Computed values

ordered Si0.5Ge0.375Sn0.125 (#25) was studied in LDA, where its theoretical Eg (direct) equals 0.283 eV.
Cu6TiY2 (#191) was studied in PBEsol, where its lowest zone-centre optic mode frequency (negative when imaginary) equals 88.60 cm⁻¹.
Pt2Zr2Te3Se5 (#6) (ε_[010] = +0.8%, uniaxial) was studied in r2SCAN+rVV10, where its lattice constant a equals 6.654 Å, its lattice constant b equals 3.884 Å, its lattice constant c equals 11.94 Å, its calculated density equals 7.265 g/cm^3, its average nearest-neighbour interatomic distance equals 2.659 Å and its minimum distance from Pt to its nearest neighbors equals 2.571 Å.
Within PBEsol, Ni5RuMoTa (#25) is found to have an average volume per atom of 12.2 Å3/atom.
In2B3N4As (#44) (+4.5% biaxial strain parallel to (001), zero out-of-plane strain) was studied in N12 (remark: doubtful: the k-mesh, or the interpolation on it, may be too coarse), where its DOS within ~0.2 eV of EF equals 0.232 states/eV per atom.
Within r2SCAN, PtCoBr6 (#12) (treated as non-magnetic) (remark: doubtful: it includes the strain energy of another functional's geometry) is found to have an energy difference ΔE relative to the calculation started from ferromagnetic (FM) order of 869.4 meV per Co atom.
Pd2P (#36) was studied in HSE06, where its E_form equals -0.58 eV per atom.
Experimentally, unstrained C17H15NO4 (P1) has a volume of 10.02 Å³/atom (293 K, diffraction). C17H15NO4 (#1) ((001) in-plane biaxial strain of +1%) was studied in PET-MAD-S 1.6+D3(BJ) (machine-learned potential), where its average volume per atom equals 9.4 Å3/atom.
TiSiO4 (I41/a) (+1.5% uniaxial strain along [110]) was studied in GW (G0W0@r2SCAN), where its theoretical Eg (direct) equals 4.131 eV.
Within LAK, ZrGeSi2O8 (Pm) (remark: doubtful: it includes the strain energy of another functional's geometry) is found to have an E_form of -2.69 eV per atom.
MnAg2GeSe4 (#121) was studied in r2SCAN, where its E_form equals -0.40 eV per atom.
When C5H3ClN2O2 (P1) at ambient pressure is measured, the volume is 11.50 Å³/atom (100 K, diffraction). Within HSE06+D3, C5H3ClN2O2 (#1) (at 4 GPa) is found to have an average volume per atom of 9.8 Å3/atom.
Within PBEsol, Hf3WTi2 (#123) is found to have an average volume per atom of 18.8 Å3/atom.
Within SevenNet-l3i5 (machine-learned potential), RhNiCs2S4 (#13) (ε_[010] = -2%, uniaxial) is found to have an average volume per atom of 22.7 Å3/atom.
Within r2SCAN0, SnGa2MgO6 (#146) is found to have a theoretical Eg (direct) of 5.624 eV and a median ħω of optical transitions of 12.88 eV.
Within HSE06, Zr6Co4AgAu (I4/mmm) (+1% uniaxial strain along [001]) is found to have a DOS within ~0.4 eV of EF of 0.848 states/eV per atom.